crystal & space group & system & theory & result & experiment \\
\hline
In$_4$GeS$_3$ & I4/mmm, no. 139 & under uniaxial strain of +2% in the [100] direction & HSE06 & density of states within about 0.2 eV of the Fermi level 0.224 states/eV per atom; energy relative to the unstrained cell 2.358 meV/atom; uniaxial stress, positive in tension 1.558 GPa & - \\
BSi$_2$As & I-42d, no. 122 & under biaxial strain of +0.75% in the (001) plane & PBEsol & volume 16.3 Å³ per atom & - \\
LaCo2Ge2 & I4/mmm & - & r²SCAN & formation energy -0.52 eV per atom & - \\
Se & Cmcm, no. 63 & - & rev-vdW-DF2 & highest zone-centre vibration of the computed cell 365.7 cm⁻¹ & - \\
ordered Hg$_{0.4}$Zn$_{0.6}$S$_{0.4}$Se$_{0.6}$ & R3m, no. 160 & - & HSE06 & volume 24.2 Å³ per atom & - \\
B19 WIr & Pmma & -1.5% biaxial strain in the (010) plane & r2SCAN+rVV10 & volume 14.6 Å³ per atom & unstrained WIr (Pmma): volume 14.78 Å³/atom (diffraction) \\
ordered CoAlSi$_{0.75}$Ge$_{0.25}$ & I4mm, no. 107 & - & PBEsol & longitudinal speed of sound in a polycrystal 7.020 km/s; transverse speed of sound in a polycrystal 3.873 km/s; elastic Debye temperature 543.5 K & - \\
scheelite-type YVO$_4$ & - & - & SG4 & computed band gap 2.73 eV & YVO4 (I41/amd): band gap 3.8 eV \\
Li$_2$IrIn & F-43m, no. 216 & - & PBEsol & electron-phonon coupling constant λ 0.255; electrons' mean free path at 300 K 16.02 nm & - \\
Sr$_2$H$_4$SeS$_3$ & Cm, no. 8 & under uniaxial strain of -2% in the [001] direction & rVV10 & volume 22.3 Å³ per atom & - \\
ordered MgS$_{0.5}$Te$_{0.5}$ & P3m1, no. 156 & [0001] axis strained by -3%, remaining dimensions unchanged & r²SCAN & computed band gap 2.28 eV & - \\
AuCrS2 & R-3m & - & PBEsol+SOC & largest spin moment on one atom 2.854 μB; largest orbital moment on one atom, in size 0.027 μB & - \\